Simulation summary

hexagonal BaAu2 (space group #191) by PBE+D3 (remark: doubtful) → density of states within about 0.2 eV of the Fermi level 0.307 states/eV per atom
cubic KH (space group #225) by AM05 → hole mass (harmonic mean over directions) 1.114 m_e
rhombohedral TiSn3S7Te (space group #160), +1.5% biaxial strain parallel to (0001) by PBE → strain normal to the (0001) plane -0.906 %
monoclinic AlVAs2I2 (space group #8), uniaxially strained by -4.5% along [010] by PBE+D3(BJ) → longest distance from As to its first shell of neighbours 2.585 Å, mean transverse strain 0.101 %
Cd4SnS3Te2 (space group I4mm) by r2SCAN → density of states within about 0.2 eV of the Fermi level 0.138 states/eV per atom
tetragonal SiS2 (space group #122) by revPBE → hole mass (harmonic mean over directions) 1.504 m_e
rhombohedral Al4HfZrC5 (space group #160), +3% biaxial strain parallel to (0001) by SevenNet-0 (machine-learned potential) → volume 12.6 Å³/atom
rhombohedral InGaNAs (space group #160) by r²SCAN+rVV10 → calculated band gap 0.00 eV
tetragonal Ba2S3 (space group #109) by PBE+D3 → bulk modulus 35 GPa
PbSnSSe (space group R3m) by PET-MAD-S 1.6 (machine-learned potential) (remark: doubtful: it includes the strain energy of another functional's geometry) → formation energy -0.40 eV/atom
BaSrCoO3 (space group Imm2), at 3 GPa by PET-OMat-S (machine-learned potential) → volume 15.5 Å³/atom
monoclinic Pt2Pd4Ge2Si (space group #6) by PBEsol → density of states within about 0.2 eV of the Fermi level 0.218 states/eV per atom
hexagonal ordered Ti2Al0.5In0.5N (space group #187) by r2SCAN → lattice constant a 3.028 Å, lattice constant c 13.83 Å, density 5.465 g/cm³, mean distance to the nearest neighbour 2.290 Å
orthorhombic ScPb2NbO6 (space group #25), shear strain of +1.5% between the [010] and [001] directions by WC (remark: doubtful: the cells may differ in a second way, such as a distortion that only some of them made, so their differences needn't come from the stated change) → calculated smallest direct gap 2.352 eV [experiment: unstrained ScPb2NbO6 (alloy, Pm-3m): band gap = 3.2 eV (optical absorption edge)]
orthorhombic Ru11Pt (space group #25), uniaxially strained by +1.5% along [100], zero transverse strain by GFN1-xTB (tight binding) → energy relative to the unstrained cell 4.179 meV/atom, uniaxial stress, positive in tension 5.232 GPa
Ca2Sn (space group P63/mmc) by MACE-MPA-0 (machine-learned potential) → volume 30.2 Å³/atom
Na2AgI3 (space group P-3m1) by HSE06@PBE → calculated band gap 3.57 eV
monoclinic ordered In0.75Ga0.25N (space group #10) by r²SCAN+D4 → calculated smallest direct gap 0.206 eV
orthorhombic Fe4PtNi3 (space group #65), uniaxially strained by +2% along [010] by MACE-MPA-0 (machine-learned potential) → energy relative to the unstrained cell 2.697 meV/atom, uniaxial stress, positive in tension 3.615 GPa
AsCuS2 (space group P3m1) by WC → hole mass (harmonic mean over directions) 0.323 m_e, shear modulus (Hill average) 32.99 GPa, Young's modulus (Hill average) 88.30 GPa, elastic constant C11 143.9 GPa, elastic constant C12 56.76 GPa
ZrTiS4 (space group P4/nbm), started as Pban by revPBE → energy relative to the P4/nbm structure 0.000 meV/atom
trigonal Sn2SbAuTe5 (space group #156) by SCAN (remark: doubtful: it includes the strain energy of another functional's geometry) → formation energy -0.11 eV/atom
zinc-blende InP (space group F-43m) by PBEsol+D3 → volume 25.3 Å³/atom [experiment: volume = 25.41 Å³/atom (diffraction)]
Al3As2Sb (space group Imm2) by PBE (remark: doubtful: it includes the strain energy of another functional's geometry) → formation energy -0.36 eV/atom
rhombohedral MgSiN2 (space group #160), +1.5% biaxial strain parallel to (0001) by SCAN → volume 11.0 Å³/atom
hexagonal ordered LuIn0.5Ga0.5O3 (space group #187) by MACE-MPA-0 (machine-learned potential) → lowest optical phonon at the zone centre (negative if imaginary) -45.67 cm⁻¹
AuCu3-type YSn3 (space group Pm-3m), -2.4% uniaxial strain along [111] by r2SCAN → calculated band gap 0.00 eV
monoclinic ordered Cd0.2Hg0.2Zn0.6Te (space group #8) by PET-OMat-S (machine-learned potential) → volume 32.2 Å³/atom
orthorhombic CrSBr (space group #59) by PBEsol → largest spin moment on one atom 2.735 μB [experiment: ordered moment = 3.09 μB (orthorhombic FeOCl-type, for Cr, 1.8 K, neutron powder diffraction)]
zinc-blende InAs, +0.75% biaxial strain parallel to (110) by SevenNet-l3i5 (machine-learned potential) → energy relative to the unstrained cell 0.895 meV/atom, mean in-plane stress, positive in tension 0.645 GPa
trigonal ordered Mg0.5Cd0.5S (space group #156), at 2 gigapascals by LDA → volume 22.2 Å³/atom
tetragonal In2AlAs3 (space group #119), uniaxially strained by -2% along [110] by PBEsol → volume 26.2 Å³/atom